Simulation summary

crystal & space group & system & functional & result & measured \\
\hline
ferroelectric LiTaO3 & R3c & +1.5% biaxial strain in the (0001) plane & DFT (PBEsol) & calculated E_gap 3.6 eV & unstrained LiTaO3 (R3c): band gap 4.53 eV (powder, diffuse reflectance) \\
InScO3 & R-3, #148 & - & SevenNet-0 (machine-learned potential) & B0 160 GPa & - \\
Ta2MoOs & Fm-3m & +1.5% biaxial strain in the (001) plane & SevenNet-l3i5 (machine-learned potential) & elastic strain energy 3.819 meV per atom; mean biaxial stress (tension positive) 2.542 GPa & - \\
SnHf2GeO8 & Immm, #71 & biaxially strained by +0.5% in the (100) plane & PET-OMAD-S+D3(BJ) (machine-learned potential) & cell volume per atom 12 Å³ per atom & - \\